Simulation summary

ordered SrZr0.5Ti0.5B2O6 in P-1, #2 by HSE06, on the structure from r²SCAN, of the electrons alone, at long wavelengths => birefringence in HSE06 0.165, refractive index in HSE06 1.809
AlGa2As3 in I-4m2, #119 by r²SCAN with the gap of HSE06, with independent particles => highest principal refractive index at 1550 nm 3.17
Cd4AsP3 in P21, temperature: 600, bands: hse06, carriers: holes, doping: 19 by derived from AMSET without the carriers' screening of phonons (r²SCAN's bands fitted to HSE06's, with spin-orbit coupling), and from the phonons' Boltzmann equation (r²SCAN+rVV10) => peak figure of merit with holes at 600 K for the lattice scaled from 300 K 0.84
zinc-blende ZnO, temperature: 300, grain: 20 by Boltzmann equation in r²SCAN => mean lattice thermal conductivity at 300 K by the Boltzmann equation in r2SCAN 52.90 W/(m K), lattice thermal conductivity in its worst direction at 300 K by the Boltzmann equation in r2SCAN 52.90 W/(m K), ratio of the best direction's lattice thermal conductivity to the worst's at 300 K by the Boltzmann equation in r2SCAN 1.00, mean width of the phonons, as a share of their frequency, at 300 K by the Boltzmann equation in r2SCAN 0.70 %, share of the lattice thermal conductivity that is tunnelling between modes at 300 K by the Boltzmann equation in r2SCAN 1.00 %, lattice thermal conductivity in r2SCAN at 300 K in grains of 20 nm 11.8 W/(m K) [expt.: ZnO (P63mc): thermal conductivity = 54 W/(m K) (300 K, handbook value)]